DFT-PBE predicts that ordered Mg0.25Cd0.25Zn0.5S (Pm, No. 6) has an enthalpy of formation of -0.90 eV per atom.
DFT-PBEsol gives Lu3AlO6 (Pm) an electron band mass of 0.34 m₀.
GW (G₀W₀@PBE) predicts that Zn2SnSiO6 (R3) has a calculated energy band gap of 4.26 eV.
rVV10 predicts that ordered W0.5Mo0.5Te2 (P-6m2, No. 187) has an enthalpy of formation of -0.07 eV per atom.
PBE0@PBE gives Ag3AuI4 (P3m1) (-1% biaxial strain in the (0001) plane) a calculated lowest direct band-gap energy E_dir of 2.537 eV.
MACE-MPA-0 (machine-learned potential) predicts that Nb2CoAl (F-43m, No. 216) (remark: without LO-TO splitting) has an ω_max(Γ) of 296 cm-1.
DFT-PBE gives LaBiAl2O6 (R32, No. 155) an enthalpy of formation of -2.69 eV per atom.
DFT-PBEsol gives aluminum tantalate (P2/c, No. 13) a mass density of 7.477 g/cm3, a mean distance to the closest neighbouring atom of 1.901 Å, a lattice parameter a of 4.530 Å, a cell parameter along the b axis of 5.457 Å, a cell length c of 4.888 Å and a β angle of the conventional unit cell of 91.40 deg. Measurements on AlTaO4 (alumotantite, Pbcn) find a density of 7.47 g/cm³.
DFT-PBEsol predicts that BaCaTi2O6 (Imm2) (-2% biaxial strain in the (001) plane) has a calculated energy band gap of 2.37 eV.
SCC-DFTB (tight binding) predicts that hexagonal diamond Si (P63/mmc) (+4.5% biaxial strain in the (0001) plane) has a lowest Γ-point phonon frequency excluding acoustic modes (imaginary reported as negative) of 127.3 cm-1.
GLLB-SC predicts that a two-dimensional crystal of VReS4 (+1% biaxial strain in its plane) has a hole effective mass (harmonic mean over directions) of 2.247 m₀.
SevenNet-l3i5 (machine-learned potential) gives MoFeB2 (Pmc2_1, No. 26) (-2% biaxial strain in the (100) plane) an E(ε) − E(0) of 10.11 meV/atom and an avg. in-plane stress (+ = tension) of -8.694 GPa.
DFT-PBEsol predicts that ScBP2 (P-3m1) has an enthalpy of formation of -0.48 eV per atom.
PBE+D3(BJ) predicts that ordered In0.5Al0.5Se (Cm, No. 8) has a shortest In–neighbor distance in the first coordination shell of 2.665 Å and a distance from In to its farthest first-shell neighbor of 2.770 Å.
DFT-PBEsol predicts that TiRuTe (F-43m, No. 216) (on the lattice of TiFeTe) has an electron band mass of 0.55 m₀.
DFT (LDA) predicts that 2H-gallium arsenide has a bulk modulus K of 74 GPa. Experimentally, GaAs (phase not stated) has a bulk modulus of 75.5 GPa (298 K, cubic, from single-crystal elastic constants).
DFT-PBE gives MnFeAs (P-62m) (+3% biaxial strain in the (10-10) plane) a mean atomic volume of 13.5 A^3/atom. Experiment gives unstrained MnFeAs (P-62m) a volume of 13.38 Å³/atom (diffraction).
PBE+U gives ordered EuHf0.5Zr0.5O3 (Fm-3m, No. 225) a magnetization M of 1.40 Bohr magnetons per atom.
GFN1-xTB (tight binding) gives ordered Ge0.625Si0.375 (P3m1, No. 156) (at 6 GPa) a lowest Γ-point phonon frequency excluding acoustic modes (imaginary reported as negative) of 37.77 cm-1.
DFT-PBEsol predicts that Fe6CoPt (P4/mmm, No. 123) (-0.5% biaxial strain in the (001) plane) has a magnetization M of 2.25 Bohr magnetons per atom.
DFT-PBE gives Y2HfTiO7 (Cm) (remark: doubtful) an electron band mass of 3.86 m₀.
SCAN gives NiAgCu4 (Cm, No. 8) (remark: doubtful: it includes the strain energy of another functional's geometry) an enthalpy of formation of 0.13 eV per atom.
DFT-PBE gives MgSn2O3 (P3m1, No. 156) (on the lattice of MgZn2O3) a mean distance to the closest neighbouring atom of 1.983 Å and a mean distance between the tin site and the 4 closest atoms of 2.127 Å.
SevenNet-0+D3(BJ) (machine-learned potential) predicts that SrAl2HfO6 (Imm2, No. 44) (-4.5% uniaxial strain along [100]) has a mean atomic volume of 10.1 A^3/atom.
rev-vdW-DF2 gives PdReS2Se2 (P3m1, No. 156) a mean atomic volume of 19.8 A^3/atom.
DFT (LDA) gives Sr2MgBiO6 (Fm-3m, No. 225) an enthalpy of formation of -2.32 eV per atom.
DFT-r2SCAN gives IrAgCu (P3m1, No. 156) (on the lattice of CoAgCu) (remark: doubtful) a mean Fermi speed of 4.385 10⁵ m/s.
vdW-DF gives W4Mo3 (Fmm2, No. 42) (+2% uniaxial strain along [010]) a D(E) averaged from about 0.2 eV below to about 0.2 eV above E_F of 0.526 states/eV per atom.
DFT-PBEsol gives PbZnS2 (R-3m, No. 166) an enthalpy of formation of -0.50 eV per atom.
DFT-r2SCAN predicts that B3Al3N5P (P3m1, No. 156) has a calculated energy band gap of 0.00 eV.
GLLB-SC gives ordered PbZr0.5Ti0.5O3 (I4mm, No. 107) (-1.5% biaxial strain in the (001) plane) a calculated lowest direct band-gap energy E_dir of 4.381 eV.
DFT-PBEsol predicts that Si2N2O (Cmc21) (+1.2% biaxial strain in the (010) plane) has a lowest Γ-point phonon frequency excluding acoustic modes (imaginary reported as negative) of 171.5 cm-1, an average high-frequency dielectric constant of 3.392 and a directionally averaged long-wavelength refractive index of 1.842. When unstrained Si2N2O (Cmc21) is measured, the refractive index is 1.855 (at 589 nm, middle principal value).